Computed values

YZrAsS5 (space group P63mc, #186) by r2SCAN+rVV10 -> formation energy -1.37 eV per atom
TiSnO4 (space group Cmmm, #65) by r2SCAN+rVV10 -> net magnetic moment μ 0.00 μ_B/atom
Sc3Co3Ge2As (space group P-62m, #189), double counting: fixed, kelvin: 600 by PBEsol+DMFT at 600 K with a fixed double counting -> percentage of magnetic-ion-derived states at the poorer edge of the DMFT gap Eg, reported as 0 if Eg is zero or set by a wide band 0.00 %
SnGe5Si (space group Cc, #9) by r2SCAN -> formation energy 0.03 eV per atom
Zr3MoN6 (space group Pmn21) by r2SCAN -> net magnetic moment μ 0.00 μ_B/atom
Ba4Mo2ReO12 (space group R-3m, #166) by r2SCAN+U -> maximum on-site magnetic moment 1.16 μB, spontaneous magnetization 0.00 T, lowest energy among non-FM spin configurations, referenced to FM -111 meV per magnetic atom
YIrO4 (space group P21/c, #14) by r2SCAN -> maximum on-site magnetic moment 0.71 μB, spontaneous magnetization 0.00 T, lowest energy among non-FM spin configurations, referenced to FM -41 meV per magnetic atom
ScMg2Si2 (space group P42/mnm, #136) by r2SCAN -> V/N 18.9 Å^3/atom
Nb2CS (space group Pmmn) by the learned potential PET-MAD, at its own relaxed structure and not DFT's -> V0 (MLIP-relaxed structure) 14.12 Å^3/atom, MLIP formation energy (MLIP-relaxed structures) -0.864 eV per atom, formation energy with respect to competing phases, with relaxations and energies from the same ML interatomic potential 95 meV per atom
NiSbP (space group Cc) by r2SCAN -> bulk elastic modulus 81 GPa
NiFeHfO5 (space group P21/c) by r2SCAN+U+rVV10 -> maximum on-site magnetic moment 3.88 μB, spontaneous magnetization 0.14 T, lowest energy among non-FM spin configurations, referenced to FM -104 meV per magnetic atom
Ba2TcO4 (space group I4/mmm) by HSE06 -> calculated band gap 2.91 eV
(110)-oriented TiMoCo2Ge2 surface (space group P-42c, #112), treated as non-magnetic by r2SCAN+rVV10 (remark: may be polar) -> surface energy γ 2.85 J/m^2
AlV2O4 (space group P212121, #19) by HSE06 -> mean AM spin splitting at the HSE06 level 0.006 eV
Nb2VO5 (space group P-1, #2) by r2SCAN+U -> maximum on-site magnetic moment 2.08 μB, spontaneous magnetization 0.00 T, lowest energy among non-FM spin configurations, referenced to FM -32 meV per magnetic atom
TbOsO4 (space group P21/c, #14) by r2SCAN (remark: 4f moments left out) -> net magnetic moment μ 0.00 μ_B/atom
Ruddlesden-Popper Sr3Mo2O7 by constrained RPA (on r2SCAN's bands without spin) -> on-site exchange interaction J of the frontier d bands in the constrained random-phase approximation 0.30 eV, energy needed to transfer an electron from one ion to another, normalized by its orbitals' broadening from hopping 0.76, frontier d-band interaction-to-bandwidth ratio U/W (cRPA) 0.85, Hubbard parameter U of the frontier d bands in the constrained random-phase approximation 3.2 eV
MgAl2SiO6 (space group P21/c, #14) by r2SCAN -> formation energy -3.17 eV per atom
SrZrO3 (space group R-3, #148) by r2SCAN -> formation energy -3.52 eV per atom; vs experimental value: SrZrO3 (orthorhombic perovskite, Pnma): formation enthalpy = -1768 kJ/mol, or -3.664 eV/atom (powder, 298.15 K, emf third-law analysis combined with binary oxide data)
Fe5Pt2 (space group R-3m) by r2SCAN -> magnetic moment enhancement for a volume increase of 1% 0.39 %
ScZr4Ti3Fe16 (space group P-43m, #215), double counting: fixed, bands: r2scan, kelvin: 600 by r2SCAN+DMFT at 600 K with a fixed double counting, paramagnetic -> energy gap from paramagnetic DMFT 0.0 eV, maximum single-axis long-lived local moment of the paramagnetic phase from DMFT 0.59 μB, maximum root-mean-square z component of the instantaneous local moment in DMFT 1.87 μB
(211)-oriented Pt3Si surface (space group I4/mcm, #140) by r2SCAN -> surface energy γ 1.56 J/m^2
Ba3Mo2O5Cl2 (space group I4/mmm, #139) by HSE06 -> formation energy -2.33 eV per atom
Y2RuO4F (space group I4/m, #87) by r2SCAN -> V/N 13.0 Å^3/atom
MgNi3Pd4 (space group P4/mmm, #123) by r2SCAN (remark: the magnetic order is undecided) -> lowest energy among non-FM spin configurations, referenced to FM 0.0 meV per magnetic atom
BaNiTiO4 (space group P1, #1) by r2SCAN+U -> net magnetic moment μ 0.00 μ_B/atom
Ni2O (space group Pn-3m, #224) by r2SCAN+U -> V/N 11.8 Å^3/atom
NaSr6Ni3O12 (space group R32, #155) by r2SCAN -> shear modulus of elasticity 64 GPa, E-modulus 162 GPa
CoNi3 (space group P63/mmc, #194) by PBEsol -> bulk elastic modulus 233 GPa
FePd6Au (space group I41/amd, #141) by r2SCAN -> V/N 15.0 Å^3/atom
Co4Zn5 (space group I4/mmm), double counting: fixed, bands: r2scan, kelvin: 600 by r2SCAN+DMFT at 600 K with a fixed double counting, paramagnetic -> energy gap from paramagnetic DMFT 0.0 eV, maximum single-axis long-lived local moment of the paramagnetic phase from DMFT 0.67 μB, maximum root-mean-square z component of the instantaneous local moment in DMFT 1.48 μB
vaterite-type LuBO3 (space group C2/c, #15) by r2SCAN -> r2SCAN electronic dielectric constant 3.38